Computed values

Crystal, Space group, System, experimental value, Method, Result
monoclinic LuZrAu₄, No. 12, -, -, DFT-PBE, a-axis length 9.598 Å; unit-cell parameter b 3.657 Å; unit-cell parameter c 7.248 Å; density 14.85 g/cm³; average nearest-neighbor distance ⟨d_NN⟩ 2.936 Å; cell angle beta (conventional cell) 112.1 degrees
In3GaSe4, P3m1, -, -, rev-vdW-DF2, a-axis length 3.983 Å; unit-cell parameter c 16.74 Å
rhombohedral ordered Sc₀.₅Al₀.₅N, No. 166, "Zn_Al, 1-in-8 replacement", -, DFT-r2SCAN, "a-axis length 3.050 Å; unit-cell parameter c 29.70 Å; ⟨d_NN⟩ (dopant site, 6-fold coordination) 2.180 Å; change in average atomic volume 1.214 %"
orthorhombic TiMo, No. 65, -, -, DFT-PBE, a-axis length 3.178 Å; unit-cell parameter b 4.667 Å; unit-cell parameter c 4.300 Å; density 7.489 g/cm³; average nearest-neighbor distance ⟨d_NN⟩ 2.673 Å; minimum nearest-neighbour distance 2.673 Å
trigonal Ru₃CoNi₂Al₆, No. 164, -, -, DFT-PBEsol, a-axis length 4.123 Å; unit-cell parameter c 10.08 Å
rhombohedral lithium bismuthate, No. 148, -, -, DFT-r2SCAN, a-axis length 5.457 Å; unit-cell parameter c 14.46 Å
Rb2PdTe2, Immm, -, -, DFT (LDA), a-axis length 3.981 Å; unit-cell parameter b 7.854 Å; unit-cell parameter c 10.45 Å; density 5.413 g/cm³; average nearest-neighbor distance ⟨d_NN⟩ 3.005 Å; minimum nearest-neighbour distance 2.623 Å
monoclinic ordered In₀.₂₅Ga₀.₇₅P, No. 8, -, -, DFT-PBE, a-axis length 14.74 Å; unit-cell parameter b 3.958 Å; unit-cell parameter c 6.869 Å; density 4.189 g/cm³; average nearest-neighbor distance ⟨d_NN⟩ 2.406 Å; cell angle beta (conventional cell) 117.6 degrees
RuSe2, Pa-3, "Sb substituting for Ru, 1 in 8", -, DFT-r2SCAN, "a-axis length 6.082 Å; ⟨d_NN⟩ (dopant site, 6-fold coordination) 2.763 Å; change in average atomic volume 5.687 %"
TiPtSTe3, Pm, -, -, PBE+D3(BJ), a-axis length 5.950 Å; unit-cell parameter b 3.762 Å; unit-cell parameter c 6.251 Å; density 7.829 g/cm³; average nearest-neighbor distance ⟨d_NN⟩ 2.549 Å; cell angle beta (conventional cell) 94.30 degrees
rhombohedral CdZnSSe, No. 160, -, -, DFT-PBEsol, a-axis length 4.051 Å; unit-cell parameter c 19.89 Å; density 5.088 g/cm³; average nearest-neighbor distance ⟨d_NN⟩ 2.400 Å; minimum nearest-neighbour distance 2.311 Å
MgCdPI, P3m1, "S substituting for P, under -1% of biaxial strain in the (0001) plane (on the ordered crystal's own axes), 1 in 9", -, DFT-PBE, "a-axis length 4.302 Å; unit-cell parameter c 8.217 Å; ⟨d_NN⟩ (dopant site, 4-fold coordination) 2.540 Å; change in average atomic volume 0.357 %"
tetragonal BaZrAg₂Sb₄, No. 99, "Sc_Zr, 1-in-4 replacement", -, DFT (LDA), "a-axis length 4.257 Å; unit-cell parameter c 10.94 Å; ⟨d_NN⟩ (dopant site, 12-fold coordination) 3.175 Å; change in average atomic volume 0.119 %"
gamma-tellurium dioxide, -, -, "a = 4.351, b = 4.898, c = 8.576 Å (diffraction, on the paper's own axes); TeO2 (paratellurite, P41212): density = 5.99 g/cm³ (298 K)", DFT-PBE, a-axis length 4.476 Å; unit-cell parameter b 5.111 Å; unit-cell parameter c 8.820 Å; density 5.253 g/cm³; average nearest-neighbor distance ⟨d_NN⟩ 1.899 Å; minimum nearest-neighbour distance 1.881 Å
CuAu-ordered Ga₀.₅Al₀.₅As, No. 115, -, -, DFT-PBEsol, a-axis length 4.012 Å; unit-cell parameter c 5.669 Å
monoclinic In₆P₄SbAs, No. 6, -, -, DFT-PBEsol, a-axis length 7.375 Å; unit-cell parameter b 4.253 Å; unit-cell parameter c 10.43 Å